Calculated properties

| Crystal | Space group | Case | Theory | Remark | Result | experiment |
|---|---|---|---|---|---|---|
| MgAg₃ZnGa | No. 11 | Ga_{Zn}×, 36-atom simulation cell | HISS | - | density of states within about 0.4 eV of the Fermi level 0.200 states/eV per atom | - |
| θ-Al₂O₃ | No. 12 | - | r2SCAN meta-GGA | - | lattice constant a 11.80 Å; lattice constant b 2.908 Å; lattice constant c 5.616 Å | a = 11.86, c = 5.63 Å (powder, X-ray diffraction, on the paper's own axes) |
| Nb₄Pt₅Sn₅ | No. 1 | Al_{Pt} (7-fold site), 1/10 substitution | HSE06 hybrid DFT | doubtful: the moment doesn't fit the electron count, so bands are partly filled on this k-mesh | computed widest gap near the Fermi level 0.315 eV; computed gap between filled and empty levels 0.000 eV; net spin moment of the cell 1.5 μB; largest spin moment on one atom 0.532 μB | - |
| Ir4CoAl5 | P4/mmm | (101) surface, 11.6 Å film | HSE06 hybrid DFT | - | magnetic moment 0.1 μB per atom | - |
| CdCrF₆ | No. 148 | Bi_{Cd}, 1/4 substitution | r2SCAN meta-GGA | - | lattice constant a 5.148 Å; lattice constant c 14.24 Å; mean distance from the doped site to its 6 nearest neighbours 2.267 Å; change in volume per atom 2.308 % | - |
| HfMo₁₁Ge₄ | No. 5 | middle impurity pair | HSE06 hybrid DFT | - | density of states within about 0.4 eV of the Fermi level 0.393 states/eV per atom | - |
| NbWCo₄ | No. 164 | Fe_{Co} (site 1 of 3), 1/24 substitution | DFT (PBEsol) | - | density of states within about 0.4 eV of the Fermi level 1.448 states/eV per atom; spin polarisation near the Fermi level -3.31 %; net spin moment of the cell 4.337 μB; largest spin moment on one atom 1.411 μB | - |
| CsCl-type LiTl | - | (110)-oriented surface, slab thickness = 7.2 Å | HISS | doubtful: it includes the strain energy of another functional's geometry | surface energy 0.6 J/m² | - |
| CaSb₂F₁₂ | No. 5 | - | rVV10 | - | formation energy -2.7 eV per atom | - |
| Hf₄Zr₃C₂N₅ | No. 107 | - | SevenNet-0 (machine-learned potential) | - | formation energy -1.6 eV per atom | - |
| La₂Pt₃HfGe₄ | No. 21 | As_{Ge} (site 1 of 3), 1/12 substitution | DFT (PBEsol) | - | substitution energy 0.2 eV | - |
| Ti5Co | P63/mmc | - | WC | - | computed band gap 0.0 eV | - |
| TiCoNiZn | No. 119 | - | DFT (PBEsol) | - | formation energy -0.4 eV per atom | - |
| HfNbMn₂ | No. 123 | (110)-oriented surface, slab thickness = 4.3 Å | DFT (PBEsol) | - | magnetic moment 0.7 μB per atom | - |
| Mg₂Y₃Au₂AgIn | No. 38 | (110)-oriented surface, slab thickness = 3.8 Å | HSE06 hybrid DFT | - | work function 3.2 eV | - |
| AcFBrI | - | O_{F} in a sheet, 1/9 substitution | r2SCAN+rVV10 | doubtful | work function 7.1 eV | - |
| Mg₂SSe | No. 122 | I_{S}, 25% I-doped | r2SCAN meta-GGA | - | lattice constant a 5.916 Å; lattice constant c 11.79 Å; mean distance from the doped site to its 4 nearest neighbours 2.989 Å; change in volume per atom 5.603 % | - |
| Pb₅S₃Se₂ | No. 139 | (110)-oriented surface, slab thickness = 12.0 Å | r2SCAN+rVV10 | - | computed band gap 1.5 eV | - |
| IrAl₂ | No. 189 | - | DFT (PBEsol) | without LO-TO splitting | highest zone-center phonon 436 cm⁻¹ | - |
| V2CoNi2Si4 | P3m1 | - | MACE-MPA-0 (machine-learned potential) | without LO-TO splitting | highest zone-center phonon 338 cm⁻¹ | - |
| Ta₂Co₃Sn | No. 194 | - | DFT (PBEsol) | - | lowest optical phonon at the zone centre (negative if imaginary) 40.60 cm⁻¹ | - |
| TaMoSi | No. 46 | (010)-oriented surface, slab thickness = 6.0 Å | HISS | - | work function 3.9 eV | - |
| MgAgP | No. 216 | (110)-oriented surface, slab thickness = 6.4 Å | DFT (PBEsol) | - | surface energy 0.8 J/m² | - |
| YTlP₂Se₆ | No. 4 | - | r2SCAN meta-GGA | - | lattice constant a 6.815 Å; lattice constant b 7.611 Å; lattice constant c 10.38 Å; β of the conventional cell 91.37 ° | a = 6.767, b = 7.544, c = 10.218 Å (single crystal, single-crystal X-ray diffraction, on the paper's own axes) |
| Sn2HgBi2 | P-1 | (001) surface, 11.5 Å film | r2SCAN meta-GGA | - | density of states within about 0.2 eV of the Fermi level 0.468 states/eV per atom | - |
| Hf₄ZnInC₂ | No. 187 | (112̄0)-oriented surface, slab thickness = 6.5 Å | DFT (PBEsol) | - | computed band gap 0.0 eV | - |
| Y₆SiC₂I₆ | No. 12 | - | HSE06+D3(BJ) | - | computed band gap 1.0 eV | - |
| Sr₂TiAlO₆ | No. 225 | La_{Sr}, 1/8 substitution | r2SCAN meta-GGA | - | substitution energy -3.8 eV | - |
| KGeNO | No. 29 | (100)-oriented surface, slab thickness = 5.7 Å | DFT-LDA | - | electron affinity 2.2 eV | - |
| Er₂RuAu₃Sn₂ | No. 115 | - | PET-OMat-S (machine-learned potential) | - | volume 21 Å³ per atom | - |
| IrAs₃ | No. 204 | Ru_{Ir}, 1/8 substitution | HSE06 hybrid DFT | doubtful: it includes the strain energy of another functional's geometry | substitution energy 1.0 eV | - |
| CdHgZnSe3 | P3m1 | neutral Hg vacancy (site 1 of 2), 36-atom cell | rSCAN | - | computed widest gap near the Fermi level 0.391 eV; computed gap between filled and empty levels 0.000 eV | - |